Computed values

PBEsol predicts that a (110) film of Mn2PdNi (about 8 Å thick (on the ordered crystal's own axes), with Cr for the outermost Mn) has a mean distance to the nearest neighbour of 2.476 Å, a height between the outermost atoms of 6.209 Å and a distance from a replaced site to the nearest atom of the rest of the film of 2.499 Å. PBEsol gives AlBN2(11-20) (space group No. 160) (t_film = 5.7 Å) (remark: doubtful: it includes the strain energy of another functional's geometry) a surface energy of 0.5 J/m². PBEsol predicts that a neutral Pt vacancy in 1T-platinum ditelluride (tellurium-rich, 27 atoms/cell) (remark: doubtful) has a formation energy of 0.7 eV. r²SCAN+rVV10 gives a 2D sheet of GaAsP2Se6 (space group No. 146) (1 ML) an ionization potential of 5.4 eV. LDA predicts that NiPdGe2 (space group No. 31) (remark: doubtful: it includes the strain energy of another functional's geometry) has a formation energy of -0.4 eV per atom. PBEsol predicts that K2Au3(100) (space group No. 71) (t_film = 4.8 Å) has a surface energy of 0.5 J/m². PET-OMat-S (machine-learned potential) gives a neutral Ti vacancy in Ti2SiGe (space group C2/m) (28-atom cell, from the pure elements) (remark: doubtful: the cell's symmetry or starting geometry may have kept it from a lower structure) a formation energy of 1.8 eV. PBE predicts that the (001) surface plane of ScNbO4 (scandium orthoniobate) (space group No. 88) (t_film = 10.6 Å) has an ionization potential of 7.6 eV. r2SCAN gives Ta8C5 (space group No. 166) a lattice constant a of 6.230 Å and a lattice constant c of 15.22 Å. HSE06@PBE gives MgZnO2(11-20) (space group No. 156) (t_film = 9.8 Å) a computed band gap of 3.9 eV. Experiment gives MgZnO2 (alloy, P63mc) a band gap of 4.5 eV (film). PBE gives a (010)-cut slab of Ni2GeSi (around 12 Å in thickness, indices relative to the ordered structure's axes) a density of states within about 0.2 eV of the Fermi level of 0.515 states/eV per atom. PBEsol gives pilsenite (Bi4Te3) (space group R-3m) a volume of 34 Å³ per atom. When Bi4Te3 (R-3m) is measured, the volume is 34.22 Å³/atom (diffraction). PBE predicts that the (010) surface plane of Ta2O5 (ditantalum pentoxide) (space group No. 59) (t_film = 13.0 Å) has a surface energy of 0.7 J/m². PBEsol gives a neutral Zr-on-Si antisite (next to 2 Hf, 5 Si, 2 Ti and 1 Zr) in HfZrTi2Si8 (space group No. 21) (36-atom supercell) a density of states within about 0.4 eV of the Fermi level of 0.406 states/eV per atom. PET-OMat-S (machine-learned potential) predicts that In4Ga4P2SbAs5 (space group Fmm2) has a volume of 27 Å³ per atom. PBEsol predicts that Co3PtSi4 (space group No. 146) has a lattice constant a of 6.346 Å and a lattice constant c of 7.886 Å.